First-principles data

PET-OMAD-S (machine-learned potential) run on cotunnite-type CaH2 in Pnma finished: volume per atom = 11.4 Å3/atom [observed: volume 12.25 Å³/atom (150 K, diffraction)]
r²SCAN run on Br5ClPb2Sr in Cm finished: lowest Γ-point phonon frequency excluding acoustic modes (imaginary reported as negative) = 17.18 1/cm, mean electronic dielectric constant ε∞ = 3.843, static refractive index n(0) averaged over directions = 1.960
HSEsol run on N5Nb4 in I4/m, -1.6% isotropic strain within the (001) plane finished: density of states within about 0.2 eV of the Fermi energy = 0.137 states/eV per atom, strain energy = 12.70 meV atom⁻¹, average in-plane stress (tensile positive) = -12.25 GPa
r2SCAN+rVV10 run on ordered BaZn2Al0.5Ga0.5In in Amm2 finished: enthalpy of formation = -0.35 eV atom⁻¹